DFT results

## cubic MgTi₂O₄
GFN1-xTB (tight binding) results
V/N: 9.2 Å³ per atom

## monoclinic NbOCl₂Br (C2/m, No. 12)
rVV10 results
V/N: 23.9 Å³ per atom

## monoclinic AuAg (C2/m, No. 12)
hybrid DFT (HSE06) results
V/N: 17.5 Å³ per atom

## cubic Cs₂TlGaCl₆ (Fm3̄m, No. 225)
DFT (PBEsol) results
V/N: 30.6 Å³ per atom

## AuAgInSn3 (Pmm2)
DFT (PBEsol) results
V/N: 24.4 Å³ per atom

## orthorhombic Cd₂HgSeTe₂ (Imm2, No. 44)
DFT (r2SCAN) results
V/N: 33.3 Å³ per atom

## tetragonal PdNiGe (P4/nmm, No. 129)
r2SCAN-L results
V/N: 13.8 Å³ per atom

## tetragonal SrAgO₂ (P4/mmm, No. 123), uniaxially strained by +0.8% along [001]
SevenNet-l3i5 (machine-learned potential) results
V/N: 15.6 Å³ per atom

## tetragonal MgLi₄P₂ (P4₂/mnm, No. 136)
PET-OMAD-S (machine-learned potential) results
V/N: 14.7 Å³ per atom

## chalcopyrite MgSiP₂ (I4̄2d, No. 122), uniaxially strained by -2.25% along [001]
PET-MAD-S 1.6 (machine-learned potential) results
V/N: 20.8 Å³ per atom
expt.: unstrained MgSiP2 (I-42d): volume 20.65 Å³/atom (diffraction)

## tetragonal Al₄NPSbAs (I4̄, No. 82)
PET-OMat-S (machine-learned potential) results
V/N: 19.8 Å³ per atom

## hexagonal NbCuAg (P6₃/mmc, No. 194)
vdW-DF results
V/N: 16.3 Å³ per atom

## tetragonal BeSe (P4/nmm, No. 129)
DFT-LDA results
V/N: 17.5 Å³ per atom

## tetragonal Sr₂Cr₃As₂O₂ (I4̄m2, No. 119)
hybrid DFT (HSE06) results
V/N: 17.3 Å³ per atom

## trigonal Zn₃Ga₂ (P3̄m1, No. 164)
DFT (PBEsol) results
V/N: 17.1 Å³ per atom

## orthorhombic Cs₄Cu₃Ag (Pmm2, No. 25), biaxial ε_∥ = +1%, (001) plane
DFT (PBEsol) results
V/N: 37.7 Å³ per atom